First-principles data

LDA gives galena (PbS) (space group Fm-3m, cubic) (initial structure: rock salt) a v_L (polycrystal) of 3.729 km s⁻¹, a v_t (polycrystal) of 2.082 km s⁻¹ and a Debye temperature from elastic wave velocities of 236.1 K. Experiment gives it a longitudinal speed of sound of 3.65 km/s (from the elastic moduli and density), a transverse speed of sound of 1840 m/s (cubic, 298 K) and a Debye temperature of 225 K (cubic NaCl, calorimetric, three-dimensional Debye fit, 50 K to room temperature).
PBEsol+D3(BJ) predicts that ordered Mg₀.₇₅Zn₀.₂₅S (space group Pm-3m, cubic) has a v_L (polycrystal) of 7.047 km s⁻¹, a v_t (polycrystal) of 4.204 km s⁻¹ and a Debye temperature from elastic wave velocities of 545.6 K.